When L12 Fe3Pd (Pm-3m) is calculated with revPBE, the incompressibility is 160 GPa.
When antiperovskite Cr3GaN is calculated with DFT-PBEsol, the incompressibility is 262 GPa.
When LaLuScAlO6 (R3, No. 146) is calculated with MACE-MPA-0 (machine-learned potential), the incompressibility is 121 GPa.
When B2 LaAg is calculated with optB88-vdW, the incompressibility is 53 GPa. Experimentally, it has a bulk modulus of 48.9 GPa (270 K, from measured elastic constants).
When In6P5As (C222) is calculated with GFN1-xTB (tight binding), the incompressibility is 65 GPa.
When In6P3As2Sb (P-4m2, No. 115) is calculated with PET-OMAD-S (machine-learned potential), the incompressibility is 55 GPa.
We ran PET-OMAD-S (machine-learned potential) on La2Ag3Cu3Al4 (Amm2, No. 38) and found that its incompressibility is 91 GPa.
We ran SevenNet-0 (machine-learned potential) on Ge6SiC5 (Cm, No. 8) (remark: doubtful: it relaxed to a cell whose proportions differ from the given one's by over 8%) and found that its incompressibility is 108 GPa.
We ran MACE-MPA-0 (machine-learned potential) on LiNiGaCl6 (P-31c, No. 163) (remark: not the ground state) and found that its incompressibility is 43 GPa.
We ran PET-OMat-S (machine-learned potential) on TaIrO4 (P2_1/c, No. 14) and found that its incompressibility is 236 GPa.
When VPtSi (F-43m) (on the lattice of VNiSi) is calculated with MACE-MPA-0 (machine-learned potential), the incompressibility is 379 GPa.
We ran MACE-MPA-0 (machine-learned potential) on Li5TiNAs2 (P4/mmm) and found that its incompressibility is 48 GPa.